First-principles data

wurtzite beryllia by HISS+SOC -> calculated band-gap energy 10.99 eV; vs measured: band gap 10.6 eV (wurtzite)
KNa2ZnH5 (Immm), -1% biaxial strain in the (001) plane by r2SCAN+D3(BJ)-ATM -> strain energy E_s 0.612 meV/atom, avg. in-plane stress (+ = tension) -0.795 GPa
Rh2CuAl (P4/mmm) by r²SCAN -> cell volume per atom 12.9 Å³/atom
tetragonal Cu3 Ni1 Ti4 (P4mm, #99) by r²SCAN -> lowest q = 0 optical phonon frequency ν_opt (minus sign if imaginary) 54.50 cm⁻¹
AlVO4 (Fd-3m) by AM05 -> cell volume per atom 11.0 Å³/atom
GaP (P63/mmc), at 2 GPa by r²SCAN -> D(E) averaged from about 0.2 eV below to about 0.2 eV above E_F 0.324 states/eV per atom, average Fermi velocity 7.096 10⁵ m/s
rhombohedral Ba1 O8 Pd4 (R-3m, #166), lattice fixed to that of BaNi4O8 by PBEsol+DMFT -> m*/m_band 1.963
orthorhombic Ag2 Cu1 Pt1 (Cmmm, #65) by PET-OMat-S (machine-learned potential) -> arithmetic mean of the Voigt and Reuss shear moduli 38.77 GPa, Hill Young's modulus E_H 106.1 GPa, Poisson's ratio (Hill) 0.368, longitudinal sound speed in the polycrystalline material 3.860 km s⁻¹, v_t (polycrystal) 1.762 km s⁻¹, Debye temperature from elastic constants 235.8 K
AuCu (R-3m) by r2SCAN+SOC -> D(E) averaged from about 0.2 eV below to about 0.2 eV above E_F 0.293 states/eV per atom, average Fermi velocity 11.27 10⁵ m/s
monoclinic Al2 C3 Ga1 Zr6 (C2/m, #12), -3% biaxial strain parallel to (001) by optB88-vdW -> D(E) averaged from about 0.4 eV below to about 0.4 eV above E_F 0.449 states/eV per atom
tetragonal Ag1 Cl4 Mg1 Rb1 (I4mm, #107) by optB88-vdW -> harmonic mean of the directional hole effective masses 2.579 m₀
orthorhombic Sc2Te3 (scandium(III) telluride) (Immm, #71) by r²SCAN -> arithmetic mean of the Voigt and Reuss shear moduli 26.25 GPa, Hill Young's modulus E_H 63.70 GPa, Poisson's ratio (Hill) 0.213, longitudinal sound speed in the polycrystalline material 3.760 km s⁻¹, v_t (polycrystal) 2.269 km s⁻¹
tetragonal B1 Cu2 Ga1 Se4 (I-4, #82) by GGA-PBEsol (remark: doubtful) -> ε(0) 12.5
Ag2O3 (Fdd2), -1.5% uniaxial strain along [001] by vdW-DF2 -> strain energy E_s 0.330 meV/atom, uniaxial stress (+ tensile, − compressive) -0.509 GPa
monoclinic Br2 Ca1 Cl4 Sb1 Tl1 (C2, #5) by LDA (remark: doubtful: it includes the strain energy of another functional's geometry) -> enthalpy of mixing ΔH_mix from the P312 end members CaTlSbCl6 and CaTlSbBr6 -0.740 meV/atom
CaAgSbO4 (I-4), on the lattice of CaAgAsO4 by B1WC -> calculated minimum direct energy gap 2.419 eV
rhombohedral Rb3 Sb1 Te3 (R3m, #160), lattice fixed to that of Cs3SbTe3 by evGW0@PBEsol -> calculated band-gap energy 2.40 eV
orthorhombic C3 Ge1 Si4 (Pmm2, #25), -1% biaxial strain parallel to (001) by PET-MAD-S 1.6 (machine-learned potential) -> strain energy E_s 2.457 meV/atom, avg. in-plane stress (+ = tension) -3.260 GPa
rhombohedral B1 Cl2 Cs1 O3 Zn2 (R32, #155) by SevenNet-0 (machine-learned potential) -> formation energy from the elements -1.90 eV per atom
orthorhombic H2 I1 Na1 (Pmmn, #59) by r2SCAN+D3(BJ) (remark: doubtful) -> harmonic mean of the directional hole effective masses 1.290 m₀
Al2Te2ClBr (Cm) by PBEsol+D3(BJ)-ATM -> lowest q = 0 optical phonon frequency ν_opt (minus sign if imaginary) 35.47 cm⁻¹
monoclinic Al3 P3 S3 Tl2 (Pm, #6) by PET-OMAD-S+D3(BJ) (machine-learned potential) -> lowest q = 0 optical phonon frequency ν_opt (minus sign if imaginary) 29.19 cm⁻¹
CdAl2O4 (Pnma) by MGGAC -> electron effective mass 0.36 m₀
trigonal ordered AlP0.5As0.5 (P3m1, #156) by LDA -> cell volume per atom 21.1 Å³/atom